DFT results

formula & space group & functional & volume [Å³ per atom] & measured \\
\hline
ReO3-type ScF$_3$ & - & r2SCAN & 16.3 & volume = 16.15 Å³/atom (300 K, diffraction) \\
titanite (CaTiSiO$_5$) & C2/c & LDA & 11.1 & volume = 11.49 Å³/atom (diffraction) \\
1:2 ordered perovskite Ba$_3$MgTa$_2$O$_9$ & - & r²SCAN+rVV10 & 13.6 & volume = 13.65 Å³/atom (diffraction) \\
schafarzikite (FeSb$_2$O$_4$) & - & r²SCAN0 & 15.6 & volume = 15.58 Å³/atom (diffraction) \\
fluorite CdF$_2$ & - & HSE06 & 13.2 & volume = 13.03 Å³/atom (diffraction) \\
olivine-type Cd$_2$GeO$_4$ & - & PBE0 & 13.8 & volume = 13.54 Å³/atom (diffraction) \\
Lu$_5$Sn$_3$ & P6$_3$/mcm & r²SCAN0 & 26.3 & - \\
hexagonal Al$_{3}$Pd$_{2}$Sm & P6/mmm, #191 & r²SCAN+D3 & 17.5 & volume = 17.76 Å³/atom (diffraction) \\
defect chalcopyrite HgIn$_2$Se$_4$ & - & PBE & 30.5 & volume = 28.00 Å³/atom (diffraction) \\
scheelite SrWO$_4$ & - & RPBE & 16.1 & - \\
CsDyCdSe$_3$ & Cmcm & BLYP & 35.4 & volume = 31.00 Å³/atom (153 K, diffraction) \\
CdSiP$_2$ & I-42d & r2SCAN & 21.2 & - \\